First-principles data

## scrutinyite-type SnO2
PBEsol results
a: 4.735 Å
b: 5.742 Å
lattice constant c: 5.240 Å
ρ_calc: 7.027 g cm⁻³
mean nearest-neighbor separation: 2.038 Å
minimum interatomic distance: 2.038 Å
expt.: a = 4.714, b = 5.727, c = 5.214 Å (powder, X-ray diffraction, on the paper's own axes); SnO2 (cassiterite, P42/mnm): density = 7 g/cm³ (synthetic)

## orthorhombic HfGeO4 (Cmmm)
PBEsol results
a: 6.500 Å
b: 6.627 Å
lattice constant c: 3.043 Å
ρ_calc: 7.983 g cm⁻³
mean nearest-neighbor separation: 1.937 Å
mean interatomic distance between germanium and its 6 nearest neighbouring atoms: 1.933 Å

## orthorhombic PdNiSi2 (Pmn21)
PBEsol results
a: 3.388 Å
b: 5.367 Å
lattice constant c: 5.831 Å
ρ_calc: 6.930 g cm⁻³
mean nearest-neighbor separation: 2.333 Å
minimum interatomic distance: 2.332 Å

## Ga2TeS, two-dimensional crystal
PBE results
a: 3.898 Å
mean nearest-neighbor separation: 2.504 Å
geometric thickness (center to center of the outermost atoms): 4.822 Å
mean interatomic distance between tellurium and its 3 nearest neighbouring atoms: 2.639 Å

## rhombohedral SnSi3 (R3m)
PBEsol results
a: 4.033 Å
lattice constant c: 19.86 Å

## monoclinic PtPd2NiGe4 (Pm), As substitutional on Ge (As_Ge) (next to 2 Ni, 3 Pd and 1 Pt), x_As = 25%
PBE results
a: 5.675 Å
b: 3.671 Å
lattice constant c: 6.223 Å
avg. dopant–NN distance (6 neighbors): 2.578 Å
relative change in volume per atom: 1.494 %

## FeB-type TiSi (Pnma), Nb substitutional on Ti (Nb_Ti), x_Nb = 6.25%
PBE results
a: 6.532 Å
b: 3.653 Å
lattice constant c: 5.014 Å
avg. dopant–NN distance (7 neighbors): 2.652 Å
relative change in volume per atom: 0.226 %

## In2PAs (P1)
r2SCAN results
a: 4.245 Å
b: 7.357 Å
lattice constant c: 11.23 Å

## monoclinic Ga4AlAs5 (Cm)
PBE results
a: 7.024 Å
b: 4.074 Å
lattice constant c: 16.71 Å
mean nearest-neighbor separation: 2.483 Å
mean interatomic distance between gallium and its 4 nearest neighbouring atoms: 2.488 Å

## TiSn3S8 (R-3m)
PBEsol results
a: 7.323 Å
lattice constant c: 17.22 Å

## orthorhombic Y2ScInN4 (Pmmm), C substitutional on N (C_N) (next to 2 In, 2 Sc and 2 Y), 1 out of 16
PBE results
a: 3.399 Å
b: 4.759 Å
lattice constant c: 6.776 Å
avg. dopant–NN distance (6 neighbors): 2.397 Å
relative change in volume per atom: 0.740 %

## monoclinic InAlN2 (Cm), C substitutional on N (C_N) (site 2 of 6), 1 out of 18
PBE results
a: 11.10 Å
b: 3.349 Å
lattice constant c: 9.430 Å
avg. dopant–NN distance (4 neighbors): 2.046 Å
relative change in volume per atom: 0.978 %

## Pt2Ni2GeSi3 (P4mm), under -2% of biaxial strain in the (001) plane
PBE results
a: 3.291 Å
lattice constant c: 10.01 Å

## tetragonal CaMgF4 (P4/mmm), Si substitutional on Ca (Si_Ca), 1 out of 4
PBE results
a: 3.694 Å
lattice constant c: 5.316 Å
avg. dopant–NN distance (8 neighbors): 2.315 Å
relative change in volume per atom: -0.711 %

## trigonal Ti4Al2CN (P-3m1)
PBE results
a: 3.034 Å
lattice constant c: 13.67 Å
ρ_calc: 4.138 g cm⁻³
mean nearest-neighbor separation: 2.285 Å
minimum interatomic distance: 2.092 Å
expt.: Ti2AlC0.5N0.5 (alloy, hexagonal, P63/mmc): density = 4.2 g/cm³ (polycrystal, experimental density)

## InGaSSe, Mg substitutional on In (Mg_In) in a sheet, 1 out of 9
PBE results
a: 3.880 Å
geometric thickness (center to center of the outermost atoms): 5.028 Å
avg. dopant–NN distance (4 neighbors): 2.571 Å
relative change in area per atom: 0.750 %

## trigonal TaWSSe3 (P3m1), Te substitutional on S (Te_S), 1 out of 4
rev-vdW-DF2 results
a: 3.365 Å
lattice constant c: 13.03 Å
avg. dopant–NN distance (3 neighbors): 2.791 Å
relative change in volume per atom: 3.121 %

## tetragonal FeCoNi2 (P4mm)
PBEsol results
a: 2.452 Å
lattice constant c: 7.046 Å
ρ_calc: 9.101 g cm⁻³
mean nearest-neighbor separation: 2.439 Å
minimum interatomic distance: 2.427 Å

## trigonal Mg3ZnO4 (P3m1), Au substitutional on Zn (Au_Zn), 1 out of 4
r2SCAN results
a: 3.250 Å
lattice constant c: 10.56 Å
avg. dopant–NN distance (4 neighbors): 2.220 Å
relative change in volume per atom: 2.033 %

## Pd, (10-10)-cut slab, approximately 9 Å thick
PBEsol results
a: 2.724 Å
b: 4.568 Å
mean nearest-neighbor separation: 2.659 Å
geometric thickness (center to center of the outermost atoms): 6.944 Å

## trigonal In3Ga3As5Sb (P3m1)
r2SCAN results
a: 4.215 Å
lattice constant c: 20.81 Å

## Nb2S3Te (Pmn21)
PBE+D3(BJ) results
a: 3.281 Å
b: 5.897 Å
lattice constant c: 12.77 Å
ρ_calc: 5.507 g cm⁻³
mean nearest-neighbor separation: 2.513 Å
mean interlayer spacing ⟨d⟩: 6.383 Å

## monoclinic ZrSiN2O (Cc)
PBE results
a: 10.17 Å
b: 5.727 Å
lattice constant c: 5.380 Å
ρ_calc: 3.465 g cm⁻³
mean nearest-neighbor separation: 1.740 Å
β (conventional cell): 91.36 °

## monoclinic Al2B3P5 (Cm), Si substitutional on B (Si_B) (site 3 of 3), 1 out of 9
PBEsol results
a: 11.76 Å
b: 3.460 Å
lattice constant c: 8.549 Å
avg. dopant–NN distance (4 neighbors): 2.258 Å
relative change in volume per atom: 2.616 %

## orthorhombic W3MoSi8 (Pmmm), In substitutional on Si (In_Si) (next to 5 Si and 5 W), 1 out of 16
PBE results
a: 3.246 Å
b: 6.502 Å
lattice constant c: 7.987 Å
avg. dopant–NN distance (10 neighbors): 2.728 Å
relative change in volume per atom: 2.866 %

## Lu2MnS4 thiospinel
PBEsol results
a: 10.75 Å
expt.: a = 10.921 Å (diffraction)

## orthorhombic WMoTe4 (Pmn21)
PBE+D3(BJ) results
a: 3.474 Å
b: 6.291 Å
lattice constant c: 13.34 Å
ρ_calc: 9.002 g cm⁻³
mean nearest-neighbor separation: 2.731 Å
mean interlayer spacing ⟨d⟩: 6.670 Å

## HfTe2, sheet
PBE results
a: 3.974 Å
mean nearest-neighbor separation: 2.897 Å
geometric thickness (center to center of the outermost atoms): 3.539 Å
mean interatomic distance between tellurium and its 3 nearest neighbouring atoms: 2.897 Å

## cubic Sn5Ge3 (P-43m)
r2SCAN results
a: 6.243 Å

## tetragonal La6PbSn (P4/mmm), Ca substitutional on La (Ca_La) (next to 8 La, 2 Pb and 2 Sn), x_Ca = 8.33%
PBE results
a: 5.073 Å
lattice constant c: 10.15 Å
avg. dopant–NN distance (12 neighbors): 3.593 Å
relative change in volume per atom: -0.121 %

## hexagonal SbVSe4 (P-6m2), Mo substitutional on vanadium (Mo_V), 1 out of 4
PBE+D3(BJ) results
a: 3.458 Å
lattice constant c: 12.81 Å
avg. dopant–NN distance (6 neighbors): 2.554 Å
relative change in volume per atom: -0.533 %

## alpha-Ta
PBE results
a: 3.318 Å
ρ_calc: 16.45 g cm⁻³
mean nearest-neighbor separation: 2.873 Å
mean interatomic distance between tantalum and its 8 nearest neighbouring atoms: 2.873 Å
expt.: a = 3.3 Å (bcc, 298 K), density = 16.65 g/cm³ (bcc)